In experiments on Mo (Im-3m), the mean surface energy is 1.96 J/m² (solid-vapor, at the melting point). With spline MEAM (force field), we obtain for the (110) surface of Mo (Im-3m) (11.0 Å film) a surface energy per unit area of 2.62 J/m2.
Calculations on the neutral germanium vacancy (V(Ge)) (site 2 of 5) in ordered Si₀.₅Ge₀.₅ (Cm) (simulation box of 30 atoms) with PBEsol yield an average nearest-neighbor outward relaxation at the defect site of -0.605 Å and a largest atomic shift in the host crystal of 2.253 Å.
With PBE, we obtain for ordered Hf₀.₅Zr₀.₅O₂ (P2₁/m) an average volume per atom of 11.4 Å³/atom.
Measurements on LiCl (Fm-3m) find a volume of 17.00 Å³/atom (diffraction). Calculations on rock-salt LiCl (Fm-3m) with r2SCAN yield an average volume per atom of 16.8 Å³/atom.
Calculations on the (110) face of Ta₂O₅ (Cmmm) (thickness t = 3.7 Å) with PBE yield a mean nearest-neighbour distance of 1.897 Å, a distance between the top and bottom atomic planes of the slab of 2.336 Å and a shortest nearest-neighbor distance of 1.827 Å.
With r2SCAN, we obtain for the neutral nitrogen vacancy (V(N)) in HfNbCN (P-6m2) (32-atom supercell, elemental reference states) (remark: doubtful: it includes the strain energy of another functional's geometry) an energy of formation of 3.04 eV.
With LDA, we obtain for a gold-for-copper substitution (Au(Cu)) in L11 NiCu (R-3m) (Au doping level: 25%) (remark: doubtful) a spin polarisation of the electronic states near the Fermi level of -10.86 % and a net spin magnetic moment per cell of 0.470 μB.
With rev-vdW-DF2, we obtain for a 2D sheet of ordered FeSe₀.₅Te₀.₅ (P4mm) (1 layer thick) (remark: doubtful) an electronic density of states near the Fermi level (within about 0.2 eV) of 0.487 states/eV per atom and a spin polarisation of the electronic states near the Fermi level of -32.32 %.